First-principles data

Compound, Space group, Case, Theory, Remark, Result, measured
germanium triphosphide(10-11), R-3m, 15.4 Å film, PBE, -, density of states within about 0.2 eV of the Fermi energy 0.207 states/eV per atom, -
ordered Cd0.5Mg0.5S, P3m1, "neutral sulfur-site vacancy (V_S) (next to 3 Cd and 1 Mg), 36-atom cell, from the pure elements", PBE, -, ΔEf 2.57 eV, -
HfGeO4, Cmmm, "Al substituting for Ge, 1 in 4", PBE, -, lattice parameter along the a axis 6.563 Å; unit-cell edge length b 6.687 Å; lattice parameter c 3.076 Å; mean dopant–neighbour distance over the 6 closest atoms 1.971 Å; relative change in mean atomic volume -0.109 %, -
Ga2Li3(11-20), R-3m, 8.7 Å film, PET-OMAD-S (machine-learned potential), -, surface energy 0.73 J/m2, -
ordered Ga0.2Al0.8P, Imm2, "neutral interstitial gallium (Ga_i), 30-atom cell, from the pure elements", PET-OMat-S+D3(BJ) (machine-learned potential), -, ΔEf 3.00 eV, -
C3Hf4N2Nb, Imm2, -, r2SCAN, -, lattice parameter along the a axis 3.239 Å; unit-cell edge length b 4.536 Å; lattice parameter c 16.13 Å; D_calc 12.20 g cm⁻³; avg. NN distance rNN 2.250 Å; shortest interatomic distance 2.228 Å, -
ordered TaS0.5Se1.5, R3m, "2D slab, 2 layers", PBE+D3(BJ), -, energy of cleavage 0.60 J/m2, -
ordered IrAl0.25Ga0.75, Im-3m, -, PBEsol, -, atomic volume 13.7 Å^3/atom, -
ordered W0.5Mo0.5S2, Pm, -, HSE06@PBE, -, calculated minimum direct energy gap 2.091 eV, "W0.5Mo0.5S2 (alloy, P63/mmc): smallest direct gap 1.92 eV (80 K, reflectance)"
lithium thiogallate, P3m1, "neutral gallium-site vacancy (V_Ga), 36-atom cell", PBEsol, "doubtful: the moment doesn't fit the electron count, so bands are partly filled on this k-mesh", calculated largest energy gap near the Fermi level 0.918 eV; calculated E_LUMO − E_HOMO 0.000 eV, "undoped LiGaS2 (Pna21): band gap 3.93 eV (300 K, optical absorption)"
LaLuO6Y2, Pm, "neutral oxygen-site vacancy (V_O) (next to 2 La and 2 Y), 30-atom cell, from the pure elements", PBEsol, -, ΔEf 6.63 eV, -
ordered W0.5Mo0.5O3, P21/m, "oxygen-site nitrogen (N_O) (site 6 of 6), 8.33% N", rev-vdW-DF2, -, total spin magnetic moment of the cell 0.999 μ_B; maximum local spin moment 0.551 μ_B, -
zirconia, Pnma, -, rigid-ion Morse (force field), -, atomic volume 22.0 Å^3/atom, ZrO2 (P21/c): volume 11.74 Å³/atom (diffraction)
BaO6PbTi2, Amm2, -, MACE-MPA-0 (machine-learned potential), -, atomic volume 13.3 Å^3/atom, -
SnSiGe2, P3m1, -, PBE, -, density of states within about 0.4 eV of the Fermi energy 0.112 states/eV per atom, -
LiMg2Sn(010), Cm, 8.1 Å film, PBEsol, -, calculated band-gap energy 0.00 eV, -
boron nitride, Fmm2, "2D slab, 3 layers", HSE06@PBE, -, conduction band minimum below the vacuum level 1.39 eV, "BN (cubic, F-43m): electron affinity -0.3 eV"
AuSbTe2, R3m, "Ag substituting for Au, 1 in 7", PET-OMat-S (machine-learned potential), doubtful: it includes the strain energy of another functional's geometry, ΔE_sub 0.32 eV, -
CoGeNiSi(100), P21, 4.6 Å film, LDA, -, density of states within about 0.2 eV of the Fermi energy 0.649 states/eV per atom, -
S3SbTl3, R3m, "sulfur-site tellurium (Te_S), 1 in 12", PBEsol, -, ΔE_sub 0.55 eV, -
Al2GaInS6, Pm, -, PBEsol, -, formation energy from the elements -0.80 eV atom⁻¹, -
AlO6PbScSn, R3, -, mBJ, -, hole eff. mass (directional harmonic avg.) 2.109 m_0, -
Be3SSeTe2Zn, Cm, -, r2SCAN+rVV10, -, calculated band-gap energy 1.90 eV, -
boron arsenide, P63/mmc, -, r2SCAN, doubtful: it includes the strain energy of another functional's geometry, formation energy from the elements 0.29 eV atom⁻¹, -
mercury indium selenide, C2, -, PBEsol, -, hole eff. mass (directional harmonic avg.) 0.153 m_0, -
LaLuO8Ta2, C2, "neutral lanthanum on the tantalum site (La_Ta) (site 1 of 2), 24-atom cell", PBEsol, -, mean radial shift ⟨Δr⟩ of the defect's first neighbours (negative if inward) 0.382 Å; largest displacement of a host atom 0.533 Å, -
InSSe2Y, R3m, "2D slab, 2 layers", PBE+D3(BJ), -, calculated minimum direct energy gap 1.323 eV, -
C16 FeZr2(101), -, 10.4 Å film, PBEsol, -, density of states within about 0.2 eV of the Fermi energy 1.228 states/eV per atom, -
BrGaS, Pmmn, "2D slab, 2 layers", rev-vdW-DF2, -, conduction band minimum below the vacuum level 5.19 eV, -
ordered Zr0.5Ti0.5Si2, F222, -, RPBE, doubtful: it includes the strain energy of another functional's geometry, formation energy from the elements -0.49 eV atom⁻¹, -
HgSeTeZn, P3m1, -, PBEsol, -, formation energy from the elements -0.29 eV atom⁻¹, -
V2NbTa2C5, Immm, "(010) surface, 4.4 Å film", PBE, -, avg. NN distance rNN 2.090 Å; film thickness (nucleus to nucleus) 2.583 Å; shortest interatomic distance 2.066 Å, -